Ag3Bi (Pm-3m) by WC => bulk modulus 92 GPa
alpha-Ge by SevenNet-l3i5 (machine-learned potential) => bulk modulus 60 GPa [experiment: bulk modulus 75.2 GPa (diamond, 300 K)]
AuCu3-type LaSn3 by DFT-LDA => bulk modulus 69 GPa [experiment: bulk modulus 51.5 GPa (295 K, from elastic constants of the neutron phonon dispersion)]
Nb2SiN (P4/mmm) by GGA-PBEsol => bulk modulus 209 GPa
Ba2LaSbO6 (Fm-3m, no. 225) by GGA-PBE => bulk modulus 119 GPa
Ca4Se3Te (Cm, no. 8) by MACE-MPA-0+D3(BJ) (machine-learned potential) => bulk modulus 32 GPa
CdZnSn2O6 (R3, no. 146) by MACE-MPA-0 (machine-learned potential) => bulk modulus 129 GPa
CuAu-ordered Ga2AsSb (P-4m2, no. 115) by GGA-PBE => bulk modulus 51 GPa
InGaAlAs3 (Imm2, no. 44) by GGA-PBE => bulk modulus 58 GPa
YGa3 (Pm-3m, no. 221) by PET-OMat-S (machine-learned potential) => bulk modulus 60 GPa
Y2In3GaN6 (Cm, no. 8) by PET-MAD-S 1.6 (machine-learned potential) => bulk modulus 129 GPa
fluorite-type Al2Pt (Fm-3m) by r2SCAN meta-GGA => bulk modulus 143 GPa
KCdF3 (Pm-3m, no. 221), lattice fixed to that of KZnF3 by r2SCAN meta-GGA => bulk modulus 192 GPa
Hf3MoSi4 (Pm, no. 6) by MACE-MPA-0 (machine-learned potential) => bulk modulus 161 GPa
GaAlAs2 (P3m1) by GFN1-xTB (tight binding) => bulk modulus 61 GPa
BAlAsSb (Pmm2, no. 25) by GGA-PBEsol => bulk modulus 81 GPa